[DFT (PBEsol)] CdMgO3Zn (P-3m1), under uniaxial strain of -1% in the [0001] direction (remark: without LO-TO splitting): highest phonon wavenumber at q = 0 (without LO–TO splitting) = 588 cm⁻¹
[LDA (VWN)] AgAu2Cu2 (C2/c): D(E) averaged from about 0.2 eV below to about 0.2 eV above EF = 0.275 states/eV per atom
[r2SCAN meta-GGA] Al4GaP5 (I-4): lattice parameter a = 8.655 Å, c-axis lattice parameter = 5.474 Å, D_calc = 2.693 g/cm³, average nearest-neighbor distance = 2.370 Å, smallest first-neighbour distance of phosphorus = 2.369 Å, first-shell P bond distance (max.) = 2.371 Å
[r2SCAN meta-GGA] Al5InN3P3 (P3m1): D_calc = 3.334 g/cm³, average nearest-neighbor distance = 2.043 Å, lattice parameter a = 3.546 Å, c-axis lattice parameter = 17.59 Å, ⟨dNN⟩ (N site, 4-fold coordination) = 2.072 Å
[PET-OMAD-S (machine-learned potential)] In4GaAs5 (Imm2), -1% uniaxial strain along [100]: frequency of the lowest Γ-point optical mode (negative values denote imaginary frequencies) = 42.77 cm⁻¹
[DFT (PBEsol)] rutile O2W, (100) in-plane biaxial strain of -1%: cell volume per atom = 10.8 Å³/atom; vs measured: unstrained O2W (P21/c): volume 11.09 Å³/atom (diffraction)
[r2SCAN meta-GGA] Zr3Ti3CoSe2 (P-62m): cell volume per atom = 17.3 Å³/atom
[r2SCAN meta-GGA] AlAsGaN (P3m1), under an applied pressure of 3 GPa: ρ(300 K) = 45.9 μΩ·cm